First-principles data

PdPtAu2 (P-6m2), 1 + 1 superlattice by DFT (LDA) → formation enthalpy 0.01 eV/atom
orthorhombic PtSi (Pnma) by DFT-PBEsol → theoretical density 12.44 g/cc, average nearest-neighbour interatomic distance 2.422 angstrom, cell parameter a 5.573 angstrom, length of lattice vector b 3.608 angstrom, length of lattice vector c 5.925 angstrom, average distance between Pt and its 10 nearest neighbours 2.665 angstrom [experiment: density 12.4 g/cm³ (300 K), a = 5.577 Å (diffraction, on the paper's own axes)]
GaAlB4N6 (Pm, monoclinic), superlattice period 1 + 1 by DFT-PBEsol → hole conductivity effective mass (directional harmonic mean) 0.807 m_e
Zr2S3Te (C2, monoclinic) by DFT-PBEsol → cell volume per atom 31.0 Å³/atom
IrAlMo6 (P-4m2, tetragonal), superlattice period 2 + 2 by DFT-PBEsol → DOS within ~0.4 eV of EF 0.818 states/eV per atom
2H delafossite copper(I) gallium oxide by RPBE+D3 (remark: doubtful: it includes the strain energy of another functional's geometry) → formation enthalpy -1.28 eV/atom
PtIrW2Mo2Nb2 (P1, triclinic), superlattice period 2 + 2 by SCAN → DOS within ~0.4 eV of EF 0.947 states/eV per atom
PdNiBaAs2 (P2_1/m, monoclinic), superlattice period 1 + 1 by DFT-PBEsol → DOS within ~0.4 eV of EF 0.658 states/eV per atom